First-principles data

tetragonal barium peroxide [I4/mmm, tetragonal], +3% shear deformation between [110] and [001]
functional: DFT (r2SCAN)
total energy per atom referenced to zero strain: 1.486 meV atom⁻¹
stress in shear: 0.949 GPa

IrO2 [P42/mnm], -2.4% biaxial strain in the (001) plane
functional: DFT (LDA)
N(E) within ~0.2 eV of EF: 0.440 states/eV per atom

TiZr₂B₆ [R3̄m, rhombohedral]
functional: DFT (PBE)
N(E) within ~0.4 eV of EF: 0.117 states/eV per atom
mixing energy relative to TiB₂ and ZrB₂ in the P6/mmm structure: 37.00 meV atom⁻¹

ordered Ga₀.₅Al₀.₅P [P3m1, trigonal]
functional: DFT (PBEsol)
bulk modulus B0: 86 GPa

alpha-titanium, (0001) in-plane biaxial strain of +3%
functional: DFT (PBEsol)
cell volume per atom: 17 A^3/atom
measured: unstrained Ti (P63/mmc): volume = 17.66 Å³/atom (diffraction)

rocksalt lithium chloride [Fm3̄m, cubic], under 2.5 GPa pressure
functional: DFT (PBE)
calculated minimum direct band gap: 6.663 eV
measured: LiCl (NaCl structure, Fm-3m) at ambient pressure: band gap = 9.4 eV

Ga4AsP3 [P-43m]
functional: DFT (PBEsol)
Vickers hardness (empirical model): 7.635 GPa
aggregate compressional wave velocity VP: 5.751 km s⁻¹
polycrystalline transverse sound velocity: 3.359 km s⁻¹
Debye temperature derived from elastic moduli: 404.0 K

ordered Mg₀.₅Cd₀.₅Se [P3m1, trigonal]
functional: DFT (PBEsol)
mass density: 4.497 g/cc
mean nearest-neighbour (NN) spacing: 2.592 Å
cell parameter a: 4.265 Å
cell length c: 6.905 Å
mean distance between the selenium site and the 4 closest atoms: 2.605 Å

wurtzite zinc oxide, (0001) in-plane biaxial strain of +2.4%
functional: DFT (PBEsol)
conduction-band effective mass: 0.13 m0
measured: unstrained ZnO (P63mc): electron mass = 0.3 m_e

zinc silicon nitride [P3m1, trigonal], under 3 GPa pressure
functional: DFT (PBEsol)
relative volume change: -1.561 %

RuCuAg [P3m1, trigonal], lattice fixed to that of AgCuAl
functional: DFT (PBEsol)
in-plane ρλ product: 6.134 10⁻¹⁶ Ω m²
out-of-plane (c-axis) ρλ product: 9.184 10⁻¹⁶ Ω m²

magnesium bismuthide [C2/m, monoclinic]
functional: DFT (PBE)
cell volume per atom: 29 A^3/atom

rocksalt sodium chloride [Fm3̄m, cubic]
functional: PBEsol+D3
conduction-band effective mass: 0.39 m0

Hf2MoNbN4 [I-4m2]
functional: DFT (PBEsol)
N(E) within ~0.2 eV of EF: 0.526 states/eV per atom

CsRb3F4 [Pm-3m]
functional: DFT (PBEsol)
conduction-band effective mass: 0.45 m0

blue gold (In₂Au), (001) in-plane biaxial strain of +1.6%
functional: PET-OMat-S (machine-learned potential)
total energy per atom referenced to zero strain: 2.872 meV atom⁻¹
average in-plane stress (tensile positive): 1.043 GPa